Calculated properties

## IrCo in R-3m
LDA results
remark: doubtful: it includes the strain energy of another functional's geometry
E_form: 0.12 eV atom⁻¹

## Zn3Cu2Rh2 in R-3m, #166
HSE06 results
E_form: -0.31 eV atom⁻¹

## Sr4Mg4GaSiSn2 in Pm, #6
optB86b-vdW results
remark: doubtful: it includes the strain energy of another functional's geometry
E_form: -0.50 eV atom⁻¹

## Sc6Si2C in Fm-3m, #225
PET-MAD-S 1.6 (machine-learned potential) results
E_form: -0.59 eV atom⁻¹

## K2SiAs2 in Ibam
PBEsol+D3(BJ) results
E_form: -0.46 eV atom⁻¹

## Al3GaN3Sb in P3m1, #156
LDA results
remark: doubtful: it includes the strain energy of another functional's geometry
E_form: -1.08 eV atom⁻¹

## Al2In2TiHf3 in I4mm, #107
PET-OMAD-S (machine-learned potential) results
E_form: -0.31 eV atom⁻¹

## Pb8Se3Te2S3 in P2/m, #10
LDA results
remark: doubtful: it includes the strain energy of another functional's geometry
E_form: -0.45 eV atom⁻¹

## ZnAg5Mg4 in P4/mmm, #123
HSE06 results
remark: doubtful: it includes the strain energy of another functional's geometry
E_form: -0.20 eV atom⁻¹

## CuAu7Ag2 in Pm, #6
r²SCAN+SOC results
remark: doubtful: it includes the strain energy of another functional's geometry
E_form: -0.04 eV atom⁻¹

## Ge4SeTe3 in P2/c, #13
PET-OMat-S (machine-learned potential) results
E_form: -0.11 eV atom⁻¹

## V4Ru3Co in P4/mmm
optPBE-vdW results
remark: doubtful: it includes the strain energy of another functional's geometry
E_form: -0.20 eV atom⁻¹

## LaIrSbO in P4/nmm
LDA results
remark: doubtful: it includes the strain energy of another functional's geometry
E_form: -1.89 eV atom⁻¹

## Pt3HfS8 in C2/m, #12, sheet, layer count 1
r²SCAN+D3(BJ) results
E_form: -0.71 eV atom⁻¹

## Ag2Se in Pnma
r²SCAN+D3(BJ)-ATM results
E_form: -0.12 eV atom⁻¹
experimental value: Ag2Se (P212121): formation enthalpy = -43 kJ/mol, or -0.15 eV/atom (298 K, thermochemical tables)

## CrPdO4 in Cmmm, #65
PBEsol results
E_form: -1.23 eV atom⁻¹